Calculated properties

According to PET-OMAD-S (machine-learned potential), hcp Pd (biaxially strained by -2% in the (10-10) plane) has a lowest Γ-point phonon frequency excluding acoustic modes (imaginary reported as negative) of 74.31 1/cm. At the r2SCAN+D3(BJ) level, ZrPtSi [Pnma] shows a lowest Γ-point phonon frequency excluding acoustic modes (imaginary reported as negative) of 77.95 1/cm. According to GGA-PBEsol, GaBAsSb [R3m] has a lowest Γ-point phonon frequency excluding acoustic modes (imaginary reported as negative) of 33.04 1/cm. According to PET-OMAD-S (machine-learned potential), Cd2HgS2Se [P3m1] ((0001) in-plane biaxial strain of +1.6%, no out-of-plane cell relaxation) has a lowest Γ-point phonon frequency excluding acoustic modes (imaginary reported as negative) of 26.04 1/cm. At the PET-OMat-S (machine-learned potential) level, FeCoB2 [Pmn21] shows a lowest Γ-point phonon frequency excluding acoustic modes (imaginary reported as negative) of 188.7 1/cm. At the PET-OMat-S (machine-learned potential) level, SnWO5 [I4mm] shows a lowest Γ-point phonon frequency excluding acoustic modes (imaginary reported as negative) of -149.0 1/cm. At the PET-OMat-S (machine-learned potential) level, KRbSn2I6 [P4/mmm] shows a lowest Γ-point phonon frequency excluding acoustic modes (imaginary reported as negative) of -44.82 1/cm. At the MACE-MPA-0 (machine-learned potential) level, BaSc2TiO6 [R32] shows a lowest Γ-point phonon frequency excluding acoustic modes (imaginary reported as negative) of -315.4 1/cm. At the GGA-PBEsol level, BaZnF4 [Cmc21] (ε_[100] = +1%, uniaxial) shows a lowest Γ-point phonon frequency excluding acoustic modes (imaginary reported as negative) of 49.74 1/cm, an average ε∞ of 2.571 and a polarization-averaged long-wavelength refractive index of 1.603. In experiments on unstrained BaZnF4 (Cmc21), the refractive index is 1.517 (at 530 nm, along c). According to MACE-MPA-0 (machine-learned potential), double perovskite ScPb2SbO6 has a lowest Γ-point phonon frequency excluding acoustic modes (imaginary reported as negative) of -138.4 1/cm. At the MACE-MPA-0 (machine-learned potential) level, LaYTe3 [P3m1] shows a lowest Γ-point phonon frequency excluding acoustic modes (imaginary reported as negative) of 46.39 1/cm. At the GGA-PBE level, LaSnAlTiO6 [F-43m] shows a lowest Γ-point phonon frequency excluding acoustic modes (imaginary reported as negative) of -146.5 1/cm. At the r2SCAN+D3(BJ) level, CdHgCl4 [C2/m] shows a lowest Γ-point phonon frequency excluding acoustic modes (imaginary reported as negative) of 35.60 1/cm. According to EAM (force field), Ru ((11-20) in-plane biaxial strain of -3.6%, no out-of-plane cell relaxation) has a lowest Γ-point phonon frequency excluding acoustic modes (imaginary reported as negative) of 70.79 1/cm. At the SevenNet-l3i5 (machine-learned potential) level, InGaN2 [P-4m2] (+4.5% uniaxial strain along [001]) shows a lowest Γ-point phonon frequency excluding acoustic modes (imaginary reported as negative) of 140.7 1/cm. At the r2SCAN+D3(BJ) level, CdAl2SnO6 [P-3m1] (biaxially strained by -0.75% in the (0001) plane) shows a lowest Γ-point phonon frequency excluding acoustic modes (imaginary reported as negative) of 57.95 1/cm. According to GGA-PBEsol, CdZn2S2Se [Imm2] has a lowest Γ-point phonon frequency excluding acoustic modes (imaginary reported as negative) of 56.49 1/cm. At the PET-OMat-S (machine-learned potential) level, YScAlN3 [Cm] shows a lowest Γ-point phonon frequency excluding acoustic modes (imaginary reported as negative) of 100.5 1/cm. At the GGA-PBEsol level, MgZnSSe [R3m] (lattice fixed to that of CdZnSSe) shows a lowest Γ-point phonon frequency excluding acoustic modes (imaginary reported as negative) of 71.83 1/cm. According to PET-MAD-S 1.6 (machine-learned potential), PdAu [R-3m] (biaxially strained by +2.4% in the (0001) plane) has a lowest Γ-point phonon frequency excluding acoustic modes (imaginary reported as negative) of 103.6 1/cm. At the PET-OMAD-S (machine-learned potential) level, YScGa2N4 [Cm] shows a lowest Γ-point phonon frequency excluding acoustic modes (imaginary reported as negative) of -194.5 1/cm. According to GGA-PBEsol, MgGeN2 [R3m] (biaxially strained by -0.75% in the (0001) plane) has a lowest Γ-point phonon frequency excluding acoustic modes (imaginary reported as negative) of 147.5 1/cm. At the r²SCAN level, GaAlN2 [Pmc21] (-2% uniaxial strain along [010]) shows a lowest Γ-point phonon frequency excluding acoustic modes (imaginary reported as negative) of 150.1 1/cm, an average ε∞ of 4.741 and a polarization-averaged long-wavelength refractive index of 2.177. As measured, Al0.5Ga0.5N (alloy, P63mc) has an electronic permittivity of 4.4 (film, in the basal plane, infrared ellipsometry). At the MACE-MPA-0 (machine-learned potential) level, α-GeTe [R3m] shows a lowest Γ-point phonon frequency excluding acoustic modes (imaginary reported as negative) of 109.5 1/cm. At the r²SCAN level, rutile FeF2 [P42/mnm] shows a lowest Γ-point phonon frequency excluding acoustic modes (imaginary reported as negative) of 61.45 1/cm. According to SevenNet-0 (machine-learned potential), Sc2In2Al3N7 [R3m] has a lowest Γ-point phonon frequency excluding acoustic modes (imaginary reported as negative) of 64.00 1/cm. According to SevenNet-0 (machine-learned potential), GeSi2C2Sn [P3m1] has a lowest Γ-point phonon frequency excluding acoustic modes (imaginary reported as negative) of 44.03 1/cm. At the WC level, Ni2PCl [P-4m2] (+3% biaxial strain in the (001) plane, other dimensions held) shows a lowest Γ-point phonon frequency excluding acoustic modes (imaginary reported as negative) of 108.2 1/cm. According to GGA-PBEsol, CuPt-ordered InGaSb2 [R3m] (pressurized to 4 GPa) has a lowest Γ-point phonon frequency excluding acoustic modes (imaginary reported as negative) of 24.94 1/cm. According to GGA-PBEsol, MgAg2 [Cmcm] (at 4 GPa) has a lowest Γ-point phonon frequency excluding acoustic modes (imaginary reported as negative) of 69.36 1/cm. At the CHGNet 0.3.0 (machine-learned potential) level, AlN [Fm-3m] (-4.5% biaxial strain in the (110) plane) shows a lowest Γ-point phonon frequency excluding acoustic modes (imaginary reported as negative) of 209.4 1/cm. At the vdW-DF level, In5NAs4 [I-4m2] shows a lowest Γ-point phonon frequency excluding acoustic modes (imaginary reported as negative) of 38.70 1/cm.